Calculated properties

formula & symmetry & method & result & lab value \\
\hline
Cu & Fm-3m & PBEsol & elastic stiffness c44 91.83 GPa & C44 = 75 GPa (cubic, single crystal, 298 K) \\
Sc₂Te₂Se & I4̄m2 & SevenNet-0 (machine-learned potential) & elastic stiffness c44 8.19 GPa; Poisson's ratio (Hill) 0.383; polycrystalline P-wave velocity 3.733 km/s; polycrystalline transverse sound velocity 1.626 km/s; θD from the mean sound velocity 175.2 K & - \\
Nb₂Cu & P4/mmm & PET-OMat-S (machine-learned potential) & elastic stiffness c44 41.61 GPa; Poisson's ratio (Hill) 0.404; polycrystalline P-wave velocity 4.940 km/s; polycrystalline transverse sound velocity 1.985 km/s; θD from the mean sound velocity 254.1 K & - \\
Cr₆BSnSi & P6̄ & PET-OMat-S (machine-learned potential) & elastic stiffness c44 69.48 GPa & - \\
Mg₂Cd₂TeSe₃ & R3m & PET-OMat-S (machine-learned potential) & elastic stiffness c44 12.47 GPa; Poisson's ratio (Hill) 0.343; polycrystalline P-wave velocity 3.714 km/s; polycrystalline transverse sound velocity 1.817 km/s; θD from the mean sound velocity 195.3 K & - \\
NbMoN2 & P-6m2 & PET-OMAD-S (machine-learned potential) & elastic stiffness c44 250.7 GPa; Poisson's ratio (Hill) 0.248; polycrystalline P-wave velocity 8.203 km/s; polycrystalline transverse sound velocity 4.748 km/s; θD from the mean sound velocity 723.3 K & - \\
Pd₃Au₅ & I4/mmm & EAM (force field) & elastic stiffness c44 53.09 GPa & - \\
Sc₂InAlO₆ & R3 & SevenNet-0 (machine-learned potential) & elastic stiffness c44 77.05 GPa; Poisson's ratio (Hill) 0.310; polycrystalline P-wave velocity 7.593 km/s; polycrystalline transverse sound velocity 3.982 km/s; θD from the mean sound velocity 589.9 K & - \\
Sn₂CGe & P3m1 & PBE & elastic stiffness c44 31.95 GPa; Poisson's ratio (Hill) 0.266; calculated Vickers hardness (empirical relation) 5.209 GPa; polycrystalline P-wave velocity 4.330 km/s; polycrystalline transverse sound velocity 2.445 km/s; θD from the mean sound velocity 284.0 K & - \\
RuCoNi & P3m1 & PET-OMat-S (machine-learned potential) & elastic stiffness c44 99.91 GPa; Poisson's ratio (Hill) 0.266; polycrystalline P-wave velocity 5.900 km/s; polycrystalline transverse sound velocity 3.330 km/s; θD from the mean sound velocity 481.3 K & - \\
CsCl-type RuHf & - & LDA & elastic stiffness c44 85.51 GPa; Poisson's ratio (Hill) 0.301; polycrystalline P-wave velocity 5.041 km/s; polycrystalline transverse sound velocity 2.689 km/s; θD from the mean sound velocity 354.2 K & - \\
IrCuAl2 & P4/mmm & SevenNet-0 (machine-learned potential) & elastic stiffness c44 39.83 GPa; Poisson's ratio (Hill) 0.446; polycrystalline P-wave velocity 4.755 km/s; polycrystalline transverse sound velocity 1.483 km/s; θD from the mean sound velocity 210.0 K & - \\
rock-salt HfN & Fm3̄m & vdW-DF-cx & elastic stiffness c44 117.5 GPa; Poisson's ratio (Hill) 0.263; polycrystalline P-wave velocity 5.964 km/s; polycrystalline transverse sound velocity 3.383 km/s; θD from the mean sound velocity 495.6 K & C44 = 150 GPa (295 K, neutron scattering), Poisson's ratio = 0.25 (cubic), Debye temperature = 421 K (B1, calorimetric, computed per mole of metal atoms, not per mole of all atoms, low-temperature specific heat) \\
Li₆CoSn₂ & P6̄2m & PET-OMat-S (machine-learned potential) & elastic stiffness c44 11.35 GPa; Poisson's ratio (Hill) 0.265; polycrystalline P-wave velocity 3.987 km/s; polycrystalline transverse sound velocity 2.253 km/s; θD from the mean sound velocity 285.3 K & - \\
Cs₂FBr & P4/mmm & PET-MAD-S 1.6 (machine-learned potential) & elastic stiffness c44 4.45 GPa & - \\
Mg5S4Te & I-4m2 & PET-OMat-S (machine-learned potential) & elastic stiffness c44 22.38 GPa; Poisson's ratio (Hill) 0.341; polycrystalline P-wave velocity 5.367 km/s; polycrystalline transverse sound velocity 2.639 km/s; θD from the mean sound velocity 301.4 K & - \\
Li₂MgPb & Fm3̄m & LDA & elastic stiffness c44 45.50 GPa; Poisson's ratio (Hill) 0.241 & - \\
fluorite-type PtGa₂ & - & r2SCAN & elastic stiffness c44 24.43 GPa; Poisson's ratio (Hill) 0.429; polycrystalline P-wave velocity 3.903 km/s; polycrystalline transverse sound velocity 1.377 km/s & - \\
In₃Ga₂AlN₆ & P3m1 & GFN1-xTB (tight binding) & elastic stiffness c44 29.74 GPa; Poisson's ratio (Hill) 0.315; calculated Vickers hardness (empirical relation) 5.520 GPa; polycrystalline P-wave velocity 4.954 km/s; polycrystalline transverse sound velocity 2.573 km/s; θD from the mean sound velocity 348.3 K & - \\
TlBi₂ & P6/mmm & PET-OMAD-S (machine-learned potential) & elastic stiffness c44 7.81 GPa; Poisson's ratio (Hill) 0.396; polycrystalline P-wave velocity 2.263 km/s; polycrystalline transverse sound velocity 0.938 km/s; θD from the mean sound velocity 101.2 K & Debye temperature = 104 K (hexagonal AlB2-type, ceramic, calorimetric, relaxation calorimetry) \\
RbMgScN₂ & P4̄m2 & MACE-MPA-0 (machine-learned potential) & elastic stiffness c44 0.66 GPa; Poisson's ratio (Hill) 0.335 & - \\
CuPt-ordered In₂PAs & - & GFN1-xTB (tight binding) & elastic stiffness c44 16.90 GPa; Poisson's ratio (Hill) 0.354; calculated Vickers hardness (empirical relation) 2.937 GPa; polycrystalline P-wave velocity 4.104 km/s; polycrystalline transverse sound velocity 1.950 km/s; θD from the mean sound velocity 217.1 K & - \\
SnPbSi₆ & R3m & GFN1-xTB (tight binding) & elastic stiffness c44 17.98 GPa & - \\
Hg₂SeTe & P4̄m2 & PET-OMAD-S (machine-learned potential) & elastic stiffness c44 16.87 GPa; Poisson's ratio (Hill) 0.373; polycrystalline P-wave velocity 2.785 km/s; polycrystalline transverse sound velocity 1.252 km/s; θD from the mean sound velocity 132.8 K & - \\